[DFT (r2SCAN)] InY2N3 (P-3m1, No. 164) (remark: doubtful): harmonic mean of the directional hole effective masses = 0.596 m₀
[DFT (PBEsol)] CdIn2Se4 (P-42m), +2.25% shear strain between [110] and [001] (remark: doubtful): ε_s = 11.8
[PET-OMat-S+D3(BJ) (machine-learned potential)] Cd4SrBaAs4 (P-3m1, No. 164), at 0.5 GPa: V/N = 25.9 Å^3/atom
[DFT (PBEsol)] Ba2ScTaO6 (P4/mmm), +1.5% uniaxial strain along [100]: calculated minimum direct energy gap = 1.139 eV; vs measured: unstrained Ba2ScTaO6 (Fm-3m): band gap = 4.66 eV (powder, diffuse reflectance)